Calculated properties

InCuMgTe3 (space group Cm) by HSE06 -> calculated lowest direct bandgap 1.419 eV
PtRh3 (space group Pm-3m), neutral interstitial N atom, cell size N_atoms = 32 by PBEsol -> electronic density of states near the Fermi level (within about 0.4 eV) 1.458 states/eV per atom
Au4Cd4Ti5Zr3 (space group Pm) by r2SCAN -> enthalpy of formation -0.26 eV atom⁻¹
TaMo2VS8 (space group Pmm2), neutral Mo monovacancy (site 1 of 2), cell size N_atoms = 24 by rVV10 -> electronic density of states near the Fermi level (within about 0.4 eV) 0.539 states/eV per atom, spin polarisation of the electronic states near the Fermi level 4.64 %, total magnetic moment per cell 0.842 Bohr magnetons, maximum atom-resolved spin moment 0.371 Bohr magnetons
stannite-type SnHgCu2Se4, Be dopant on a Sn site, 1 of 4 replaced by r2SCAN -> substitution energy -0.12 eV
AuCu4In (space group F-43m) by WC -> electronic density of states near the Fermi level (within about 0.4 eV) 0.335 states/eV per atom
Ni4PdTi (space group F-43m), neutral Ti-on-Pd antisite, 24-atom supercell, referenced to the pure elements by HSE06 (remark: doubtful: it includes the strain energy of another functional's geometry) -> defect formation energy -0.67 eV
Ag2La4O (space group I4/mmm) by r2SCAN -> volume per atom 27.6 Å^3/atom
LiCrGe2O6 (space group C2/c) by HISS -> calculated band gap Eg 5.90 eV
AlFe3V2 (space group P4/mmm) by PBEsol -> enthalpy of formation -0.35 eV atom⁻¹
Heusler AlCo2Ta, Bi dopant on a Ta site, 1 of 8 replaced by MS-PBEl (remark: doubtful: it includes the strain energy of another functional's geometry) -> substitution energy 3.15 eV
alpha-P3N5 (space group C2/c), As dopant on a P site (site 2 of 2), 8.33% As-doped by HSE06 -> lattice constant a 8.166 angstrom, unit-cell edge length b 5.910 angstrom, c 9.197 angstrom, mean distance between the dopant and its 4 nearest neighbours 1.753 angstrom, lattice volume change on a per-atom basis 1.543 %
MoTa7 (space group Pmmm), Nb dopant on a Ta site (site 4 of 5), 1 of 28 replaced by r2SCAN+SOC (remark: doubtful: it includes the strain energy of another functional's geometry) -> substitution energy 0.03 eV
Ta2Sn (space group I4/mmm) by PBEsol -> electronic density of states near the Fermi level (within about 0.2 eV) 0.455 states/eV per atom, mean carrier speed at the Fermi energy 4.975 10⁵ m/s
alpha-WB (space group I41/amd), (100) surface, 7.8 Å film by HSEsol -> calculated band gap Eg 0.00 eV; vs observed: bulk WB (I41/amd): band gap = 0 eV (a metal, no gap)
(0 1 0) ZnCd3Se3Te surface (space group Cm), t_film = 8.6 Å by r2SCAN -> electron affinity (EA) 3.91 eV
(0 0 1) InCuAu surface (space group I4/mmm), t_film = 6.8 Å by vdW-DF-cx -> work function φ 4.23 eV
ScTi4In5 (space group P4/mmm) by PBEsol -> stiffness matrix element C44 84.41 GPa, polycrystalline Poisson's ratio ν (Hill average) 0.258, longitudinal wave velocity of the polycrystalline aggregate 5.034 km/s, transverse sound velocity vt of the polycrystalline aggregate 2.875 km/s, elastic Debye temperature θD 356.6 K
Al3In4P6As (space group R3m), Hg dopant on an In site (site 1 of 4), 1 of 12 replaced by SevenNet-l3i5 (machine-learned potential) -> substitution energy 0.89 eV
(1 0 1) MgSr4Ba5 surface (space group P4/mmm), t_film = 12.9 Å by r2SCAN+SOC (remark: doubtful: it includes the strain energy of another functional's geometry) -> γ_surf 0.43 J/m²
Cr2CeCSi2 (space group P4/mmm) by PBEsol -> electronic density of states near the Fermi level (within about 0.4 eV) 1.270 states/eV per atom
SnVS2Se2 (space group P-3m1), Al dopant on a Sn site, 1 of 4 replaced by r2SCAN+D3(BJ) -> lattice constant a 3.521 angstrom, c 11.55 angstrom, mean distance between the dopant and its 6 nearest neighbours 2.422 angstrom, lattice volume change on a per-atom basis -5.246 %
ZnSbI (space group Cmcm), neutral Zn self-interstitial, cell size N_atoms = 30 by r2SCAN+D3(BJ) -> maximum host-atom displacement 0.466 angstrom
La2Cu2GeSn (space group P-6m2) by PET-MAD-S 1.6 (machine-learned potential) (remark: without LO-TO splitting) -> highest-frequency Γ mode without LO–TO splitting 204 cm-1
AgPbAsS3 (space group P21/c), (001) surface, 3.6 Å film by vdW-DF-C09 -> electron affinity (EA) 3.57 eV
K2AgNiBr6 (space group R-3), (10-10) surface, 4.2 Å film by HSE06 (remark: doubtful: it includes the strain energy of another functional's geometry) -> γ_surf 0.09 J/m²
MoW3 (space group C2/m), neutral Mo monovacancy, cell size N_atoms = 32 by LDA -> electronic density of states near the Fermi level (within about 0.4 eV) 0.536 states/eV per atom
In3AlAs2Sb2 (space group Amm2), neutral Sb vacancy, 32-atom cell by r2SCAN -> calculated highest occupied to lowest unoccupied eigenvalue gap 0.000 eV
CrSrBaO4 (space group P21/m) by PBEsol -> volume per atom 16.5 Å^3/atom
SrNi4O8 (space group R-3m), N substituting for Ni (site 1 of 2), 6.25% N by HSE12s (remark: doubtful: the cells may differ in a second way, such as a distortion that only some of them made, so their differences needn't come from the stated change) -> maximum atom-resolved spin moment 1.072 Bohr magnetons
(1 1 0) AgYMg2 surface (space group F-43m), t_film = 12.4 Å by PBEsol -> work function φ 3.65 eV
(0 1 0) In5N2As2Sb surface (space group Cm), t_film = 8.0 Å by r2SCAN+rVV10 -> γ_surf 0.62 J/m²